First-principles data

When Sc3Ag2In in P4/mmm is calculated with PET-OMat-S (machine-learned potential) (remark: without LO-TO splitting), the highest-frequency Γ mode without LO–TO splitting is 195 cm^-1. When Al5Ag4Ni in P3m1, no. 156 is calculated with TPSS, the N(E) within ~0.2 eV of EF is 0.366 states/eV per atom. We ran HSE06 on ZnBeSe2 in Cm, no. 8 and found that its density is 4.815 g/cm3 and its mean distance to the closest neighbouring atom is 2.287 angstrom. We ran r²SCAN on V2MnBaK2O8 in P-3m1, no. 164 (-1% biaxial strain parallel to (11-20)) and found that its electron effective mass m* is 1.89 m0. We ran LDA on Ni3Cu3Fe in I4mm, no. 107 and found that its E_f is 0.04 eV/atom. When NaC in Fm-3m, no. 225 is calculated with r²SCAN, the density is 1.829 g/cm3, the mean distance to the closest neighbouring atom is 2.514 angstrom, the unit-cell parameter a is 5.028 angstrom and the shortest interatomic distance involving Na is 2.514 angstrom. As measured, NaC (I41/acd) has a density of 1.575 g/cm³ (288 K). When PtSnNbTe6 in R3, no. 146 (+2% biaxial strain parallel to (0001)) is calculated with r2SCAN+rVV10, the (0001) out-of-plane strain is -2.372 %. When Cu14MnGe in P4/mmm, no. 123 is calculated with r²SCAN, the shear sound speed (polycrystalline) is 2.297 km s⁻¹ and the θD^el is 337.3 K. When TcLiO4 in Cmcm, no. 63 (lattice parameters set to LiMnO4 values) is calculated with GGA-PBEsol, the strong-absorption edge at α = 10 × 10⁴ cm⁻¹ is 3.354 eV, the reflectance R at λ = 589 nm is 18.48 %, the n at 589 nm is 2.508, the Im(ñ) at 589 nm is 0.000, the n at 193 nm is 2.020 and the Im(ñ) at 193 nm is 1.589. We ran TM on Na3CrH6 in C2/m (-1.5% biaxial strain in the (001) plane) (remark: doubtful) and found that its electron effective mass m* is 3.83 m0. We ran vdW-DF-cx on wurtzite InP in P63mc (+0.75% shear strain between [0001] and [1-100]) and found that its calculated electronic band gap is 0.55 eV. In the lab, InP (P63mc) shows a band gap of 1.42 eV (nanostructure, 300 K, photoluminescence). We ran PET-OMat-S (machine-learned potential) on MoTi2HfC2N2 in C2, no. 5 (ordered C2 structure) and found that its shear sound speed (polycrystalline) is 4.471 km s⁻¹ and its θD^el is 671.4 K. We ran CHGNet 0.3.0 (machine-learned potential) on double perovskite WCuSr2O6 (+1.5% biaxial strain parallel to (100)) and found that its cell volume per atom is 13.2 A^3/atom. Experimentally, unstrained WCuSr2O6 (I4/m) has a volume of 12.32 Å³/atom (diffraction). We ran WC on Pb3SiSe in Imma, no. 74 (remark: doubtful: it includes the strain energy of another functional's geometry) and found that its E_f is 0.16 eV/atom. We ran SCAN on α-Sn (applied [001]–[110] shear of +4.5%) and found that its N(E) within ~0.2 eV of EF is 0.084 states/eV per atom, its strain energy Es is 5.243 meV atom⁻¹ and its shear stress τ is 1.168 GPa. When MgZnSn2As4 in Aem2 is calculated with MS-PBEl (remark: doubtful: the gap is so narrow that the bands may be crossed or inverted), the calculated electronic band gap is 0.09 eV. We ran r2SCAN+D3(BJ) on ordered Al0.5Ga0.5S in Cm, no. 8 and found that its cell volume per atom is 21.7 A^3/atom. We ran WC on LiAu6Mn in C2/m, no. 12 and found that its N(E) within ~0.2 eV of EF is 0.349 states/eV per atom, its DOS spin polarization near EF is -25.31 % and its maximum site-projected spin moment is 3.929 μB. When AlCu4Rh2 in C2/m, no. 12 is calculated with GGA-PBEsol, the average Rh-site bond length (12 nearest neighbors) is 2.623 angstrom. We ran r²SCAN on W2MoCrN4 in P-62m (remark: doubtful) and found that its total magnetic moment per atom is 0.19 μB per atom. When AgZrGe in I4/mmm, no. 139 is calculated with GGA-PBEsol, the N(E) within ~0.2 eV of EF is 0.275 states/eV per atom. When Au2PtMn in P4/mmm, no. 123 is calculated with PET-OMat-S (machine-learned potential) (remark: not the ground state), the frequency of the lowest Γ-point optical mode (negative values denote imaginary frequencies) is 85.01 cm^-1. When Cd2Sn3O8 in C2/m is calculated with SCAN+rVV10 (remark: doubtful: it includes the strain energy of another functional's geometry), the E_f is -1.70 eV/atom. When ordered Ga0.5Al0.5Bi in P63mc, no. 186 is calculated with HSE06+D3(BJ) (remark: doubtful), the N(E) within ~0.2 eV of EF is 0.311 states/eV per atom.